Simulation summary

compound & symmetry & system & experimental value & theory & remark & result \\
\hline
Al3Ga2In3N8 & P3m1 & [11-20] axis strained uniaxially by -1.2% & - & PBE & - & total energy per atom referenced to zero strain 1.309 meV/atom; σ_uniaxial (tensile > 0) -2.631 GPa \\
CaCu2O8Sb2Sr2 & I4/mmm & - & - & LDA+U & doubtful & density of states within about 0.4 eV of the Fermi energy 0.158 states/eV per atom \\
TiNbInC & P63mc & - & - & SevenNet-0 (machine-learned potential) & without LO-TO splitting & maximum zone-center phonon frequency (no LO-TO splitting) 539 cm-1 \\
GeSSe & - & 2D form, in-plane strain: +3%, biaxial & - & SCAN & doubtful & ionisation energy 6.70 eV \\
jacutingaite HgPt2Se3 & - & - & HgPt2Se3 (C2/m): volume 23.82 Å³/atom (diffraction) & LDA & - & volume per atom 20.2 Å³/atom \\
Ba2S3 & I41md & +3% uniaxial strain along [001] & - & SevenNet-0+D3(BJ) (machine-learned potential) & - & volume per atom 28.7 Å³/atom \\
Ag2H2Pt & Immm & - & - & revTPSS & - & density of states within about 0.2 eV of the Fermi energy 0.134 states/eV per atom \\
ordered In0.8Al0.2P & R3m & -3% equibiaxial strain in (0001), other strain components zero & - & PBE & - & mean nearest-neighbor separation 2.465 angstrom; shortest bond length from In to its first coordination sphere 2.504 angstrom; d_max from In to its first coordination shell 2.553 angstrom \\
C3TaWZr & P-3m1 & P-3m1 ordered phase, 0% dissimilar pairs & - & LDA & doubtful: it includes the strain energy of another functional's geometry & heat of formation -0.49 eV atom⁻¹ \\
Al2Mg3N4 & C2/c & [100] axis strained uniaxially by +1.2% & - & r2SCAN0 & - & calculated band gap 5.24 eV \\
wurtzite MgO & - & - & - & WC & - & CBM effective mass 0.34 m₀ \\
Cl2Cu3O4Sr2 & I4/mmm & - & - & PBEsol & doubtful & net magnetization 0.08 μB/atom \\
O4PtRu & Cmmm & - & - & PBE & doubtful: it includes the strain energy of another functional's geometry & heat of formation -0.70 eV atom⁻¹ \\
MnFe2Co & P3m1 & - & - & SCAN & - & density of states within about 0.2 eV of the Fermi energy 1.014 states/eV per atom; average band velocity magnitude at E_F 2.505 10⁵ m/s; electron spin polarization in an energy window around E_F -45.94 %; maximum site-projected spin moment 2.872 μ_B \\
HfO8Si2Sn & P3 & under an applied pressure of 4 GPa & - & LAK & - & directional harmonic mean hole mass ⟨1/m_h*⟩⁻¹ 2.636 m₀ \\
BaCaHf2O6 & I4mm & - & - & MACE-MPA-0 (machine-learned potential) & - & minimum optical phonon frequency ω_min at the Γ point (imaginary modes negative) -116.5 cm-1 \\
GeI2LaLu & - & 2D form, in-plane strain: +2.4%, biaxial & - & PBEsol & - & directional harmonic mean hole mass ⟨1/m_h*⟩⁻¹ 0.434 m₀; total energy per atom referenced to zero strain 8.599 meV/atom; average in-plane stress (tensile positive) 1.783 N/m \\
SnTe4Ti & P-3m1 & under an applied pressure of 1.5 GPa & - & rev-vdW-DF2 & - & unit-cell parameter a 3.927 angstrom; length of lattice vector c 12.70 angstrom; ρ_calc 6.628 g/cm^3; mean nearest-neighbor separation 2.862 angstrom; shortest bond length from Te to its first coordination sphere 2.791 angstrom; d_max from Te to its first coordination shell 2.932 angstrom \\
HfTaSe4 & C2/m & - & - & PBE+D3(BJ) & - & mean distance between the tantalum site and the 6 closest atoms 2.609 angstrom \\
Ag3BO3 & R32 & [0001] axis strained uniaxially by -1.2% & - & LDA & doubtful: the average over energy may be far from the value at the Fermi level itself, and can even change the other way & density of states within about 0.2 eV of the Fermi energy 0.226 states/eV per atom \\
Ag2AuSb & P-6m2 & - & - & PBEsol & without LO-TO splitting & maximum zone-center phonon frequency (no LO-TO splitting) 156 cm-1 \\
BaBrI & F-43m & - & - & PET-MAD-S 1.6 (machine-learned potential) & without LO-TO splitting & maximum zone-center phonon frequency (no LO-TO splitting) 93 cm-1 \\
IPW & P-6m2 & - & - & rev-vdW-DF2 & - & heat of formation 0.24 eV atom⁻¹ \\
HfO7SiY2 & Cm & +1% [001] uniaxial strain, lateral dimensions fixed & - & PBE0@PBE & - & calculated band gap 7.23 eV \\
N4PbSi2 & Pm & - & - & PET-MAD-S 1.6 (machine-learned potential) & - & bulk elastic modulus 151 GPa \\
C6Si5Sn & P3m1 & (0001) in-plane biaxial strain of +1.5% & - & PBE & - & unit-cell parameter a 3.224 angstrom; length of lattice vector c 15.63 angstrom; ρ_calc 3.909 g/cm^3; mean nearest-neighbor separation 1.912 angstrom; shortest bond length from C to its first coordination sphere 1.861 angstrom; d_max from C to its first coordination shell 2.074 angstrom \\
BaO4RuSr & I4mm & - & - & SevenNet-0 (machine-learned potential) & - & heat of formation -2.07 eV atom⁻¹ \\
ZrTiSe4 & R-3m & - & - & LDA & - & density of states within about 0.2 eV of the Fermi energy 0.543 states/eV per atom \\
AsB6N5 & R32 & - & - & rVV10 & - & CBM effective mass 0.70 m₀ \\
Hg2S6TeZn5 & R3m & (0001) in-plane biaxial strain of -2% & - & Stillinger-Weber (force field) & - & total energy per atom referenced to zero strain 9.938 meV/atom; mean in-plane stress (negative in compression) -3.518 GPa \\
KO3Ta & Pm-3m & +2.4% equibiaxial strain in (111), other strain components zero & unstrained KO3Ta (perovskite, Pm-3m): electron mass 0.8 m_e (density-of-states, Seebeck coefficient) & revPBE & doubtful: the result may have an error that comes from the set-up or the analysis & CBM effective mass 0.43 m₀ \\
Cr3Hf2N6Zr & Amm2 & shear strain of +3% between the [010] and [100] directions & - & PBEsol & - & density of states within about 0.4 eV of the Fermi energy 0.342 states/eV per atom; electron spin polarization in an energy window around E_F 6.57 %; maximum site-projected spin moment 2.544 μ_B; total energy per atom referenced to zero strain 3.857 meV/atom; τ_shear 4.083 GPa \\